Computed values

rocksalt titanium nitride (Fm-3m), +3% strain along [001], no Poisson relaxation by r2SCAN meta-GGA -> computed VBM–CBM gap 0.00 eV [experiment: unstrained TiN (rock-salt (B1), Fm-3m): band gap = 0 eV (a metal, no gap)]
beryllium cadmium zinc telluride BeCd4Zn3Te8 (Pm), +2% biaxial (100) strain at constant perpendicular cell length by PBE0@PBE -> computed VBM–CBM gap 2.51 eV
rubidium potassium chromium fluoride Rb2KCrF6 (Fm-3m) by DFT (PBEsol) -> electron effective mass 2.57 m_0
CaGa4 intermetallic (I4/mmm) by DFT (PBE) -> calculated density 5.052 g/cm3, nearest-neighbor distance averaged over all atoms 2.724 Å, unit-cell edge length a 4.400 Å, c-axis length 10.83 Å, average of the 16 shortest interatomic distances from the Ca site 3.420 Å [experiment: a = 4.365, c = 10.65 Å (BaAl4 type)]
Ir3Ge7-type molybdenum antimonide, uniaxially strained by +1% along [111] by PET-OMAD-S (machine-learned potential) -> strain energy 1.128 meV/atom, uniaxial tensile stress (negative in compression) 1.665 GPa
Zn2TiSnO6 (R3), +1% uniaxial strain along [0001] by PET-OMat-S+D3(BJ) (machine-learned potential) -> V/N 11.0 Å³ per atom
WVGe2Si2 (P4/mmm), +2% biaxial (001) strain at constant perpendicular cell length by SevenNet-0 (machine-learned potential) -> strain energy 11.50 meV/atom, average in-plane stress (tensile positive) 6.165 GPa
CaMgO2 (calcium magnesium oxide) (Fd-3m) by DFT (PBE) -> calculated density 3.384 g/cm3, nearest-neighbor distance averaged over all atoms 2.244 Å, unit-cell edge length a 9.112 Å
Pt3PdSiGe3 (Pm), -0.8% (010) biaxial strain by DFT (PBE) -> V/N 16.5 Å³ per atom
WMoO6 (Cmm2), started as Cmm2 (form 1) by DFT (PBEsol) (remark: doubtful) -> electron effective mass 0.39 m_0
WS3 (tungsten trisulfide) (Pm-3m) by DFT (PBEsol) -> average DOS within approximately ±0.2 eV of the Fermi level 0.623 states/eV per atom
YTe (yttrium monotelluride) (P-6m2), +2.25% (0001) biaxial strain by DFT (PBE) -> V/N 30.3 Å³ per atom [experiment: unstrained YTe (Fm-3m): volume = 28.57 Å³/atom (diffraction)]